First-principles data

| crystal | symmetry | functional | result | experimental value |
|---|---|---|---|---|
| KLi4Br5 | P21 | a learned potential, harmonic, on a structure that the potential relaxed and DFT didn't | lowest Γ-point optical phonon frequency from a machine-learned potential (negative if imaginary) 28 cm-1; highest zone-centre mode wavenumber from an ML force field neglecting LO/TO splitting 391 cm-1; lowest cell-doubling zone-boundary phonon frequency (MLIP, imaginary modes shown as negative) -13 cm-1; frequency of the most unstable phonon mode with a machine-learned interatomic potential (negative, or 0 if all modes are stable) -13 cm-1; MLIP maximum phonon frequency 402 cm-1 | - |
| trigonal Cl5Co2Cs | P31m | r2SCAN+U+rVV10 | ρ_calc 3.27 g cm⁻³; energy relative to competing phases 45 meV per atom | - |
| Eu2BS3Br | P21/m | r2SCAN+rVV10 | ρ_calc 5.09 g cm⁻³; energy relative to competing phases 8 meV per atom; cohesive energy per atom 4.87 eV per atom | - |
| hexagonal BaP2Pb2 | P6_3/mmc | rev-vdW-DF2 | net magnetic moment μ 0.00 μ_B/atom | - |
| gudmundite (FeSSb) | - | GGA-PBE | calculated E_gap 0.52 eV | - |
| cubic Laves phase yttrium dialuminide | - | GGA-PBE | ρ_calc 3.88 g cm⁻³; energy relative to competing phases -76 meV per atom; cohesive energy per atom 4.22 eV per atom; total density of states (TDOS) at E_F 0.68 per eV per atom | density 3.933 g/cm³ (X-ray density) |
| tetragonal CsI6KSn | I-4 | r2SCAN+rVV10 | atomic volume 42.3 Å³ per atom | - |
| tetragonal zinc dichloride (ZnCl2) | I4_1/amd | r²SCAN | atomic volume 22.1 Å³ per atom | ZnCl2 (P21/c): volume 25.10 Å³/atom (diffraction) |